DFT results

According to hybrid DFT (HSE06), Bi$_2$MoO$_6$ (space group No. 121) has a computed least direct gap of 3.93 eV, a computed band gap with spin-orbit coupling of 3.27 eV and a computed least direct gap with spin-orbit coupling of 3.30 eV. Experimentally, Bi2MoO6 (Pca21) has a band gap of 2.7 eV (approximate value).

According to hybrid DFT (HSE06), MnHfO$_4$ (space group No. 13) has a computed least direct gap of 3.40 eV and a computed band gap with spin-orbit coupling of 3.17 eV.

According to DFT (r2SCAN), Sc$_2$NiPtBi$_2$ (space group No. 6) has a computed least direct gap of 0.28 eV and a computed band gap with spin-orbit coupling of 0.00 eV.

At the hybrid DFT (HSE06) level, RbLiPuO$_3$ (space group No. 11) shows a computed least direct gap of 2.88 eV.

At the GW (G₀W₀@HSE06) level, ordered InSb$_{0.75}$As$_{0.25}$ (space group No. 215) shows a computed least direct gap of 0.25 eV, a quasiparticle weight at valence top of 0.75 and a quasiparticle weight at conduction bottom of 0.77.

At the hybrid DFT (HSE06) level, Rb$_2$LiCdBr$_5$ (space group No. 36) shows a computed least direct gap of 4.13 eV and a computed band gap with spin-orbit coupling of 4.05 eV.

At the hybrid DFT (HSE06) level, Rb$_2$PbP$_2$S$_6$ (space group No. 166) shows a computed least direct gap of 1.17 eV, a computed band gap with spin-orbit coupling of 0.85 eV and a computed least direct gap with spin-orbit coupling of 0.85 eV.

According to hybrid DFT (HSE06), TlLa$_2$Cl$_7$ (space group No. 12) has a computed least direct gap of 5.66 eV, a computed band gap with spin-orbit coupling of 5.22 eV and a computed least direct gap with spin-orbit coupling of 5.22 eV.

According to hybrid DFT (HSE06), K$_2$HoNpO$_6$ (space group No. 225) (remark: 4f levels left out) has a computed least direct gap of 3.08 eV, a computed band gap with spin-orbit coupling of 2.73 eV and a computed least direct gap with spin-orbit coupling of 2.73 eV.

At the r2SCAN+U level, KAgPuBr$_5$ (space group No. 15) shows a computed least direct gap of 1.80 eV and a computed band gap with spin-orbit coupling of 1.68 eV.

According to hybrid DFT (HSE06), C4H7N3O (space group P21/c) has a computed least direct gap of 6.37 eV and a computed band gap with spin-orbit coupling of 6.37 eV.

At the hybrid DFT (HSE06) level, Na$_2$CeInTe$_4$ (space group No. 10) shows a computed least direct gap of 0.64 eV.

At the DFT (r2SCAN) level, ZnSc2S4 (space group Pnma) shows a computed least direct gap of 1.98 eV. Experiment gives ZnSc2S4 (Fd-3m) an optical gap of 2.1 eV (at 300 K, by optical measurement).

According to hybrid DFT (HSE06), K$_3$SrCe$_2$O$_6$ (space group No. 12) has a computed least direct gap of 0.55 eV.

At the hybrid DFT (HSE06) level, La2Cu2O5 (space group P42/m) shows a computed least direct gap of 3.11 eV.

At the hybrid DFT (HSE06) level, Ag$_3$Cu$_3$P$_2$S$_8$ (space group No. 1) shows a computed least direct gap of 2.50 eV and a computed band gap with spin-orbit coupling of 2.34 eV. Measurements on Ag1.5Cu1.5PS4 (alloy, Pmn21) find a band gap of 2.37 eV (diffuse reflectance).

According to hybrid DFT (HSE06), La$_2$PbAt$_2$ (space group No. 164) has a computed least direct gap of 0.70 eV and a computed band gap with spin-orbit coupling of 0.00 eV.

At the hybrid DFT (HSE06) level, Ca$_2$MnAs$_2$ (space group No. 72) shows a computed least direct gap of 1.94 eV.

According to hybrid DFT (HSE06), K$_2$SeCl$_4$ (space group No. 139) has a computed least direct gap of 3.38 eV and a computed band gap with spin-orbit coupling of 3.31 eV.

At the hybrid DFT (HSE06) level, SbSe2 (space group C2/m) shows a computed least direct gap of 1.29 eV, a computed band gap with spin-orbit coupling of 1.14 eV and a computed least direct gap with spin-orbit coupling of 1.24 eV.

At the hybrid DFT (HSE06) level, NaCoF$_4$ (space group No. 14) shows a computed least direct gap of 4.43 eV.

According to r2SCAN+U, ZnMoF$_6$ (space group No. 163) has a computed least direct gap of 1.89 eV.

According to hybrid DFT (HSE06), C$_{16}$H$_{12}$O$_5$Zn (space group No. 13) has a computed least direct gap of 2.75 eV and a computed band gap with spin-orbit coupling of 2.66 eV.

At the hybrid DFT (HSE06) level, Ba$_2$SrSnS$_4$ (space group No. 74) shows a computed least direct gap of 2.64 eV, a computed band gap with spin-orbit coupling of 2.34 eV and a computed least direct gap with spin-orbit coupling of 2.61 eV.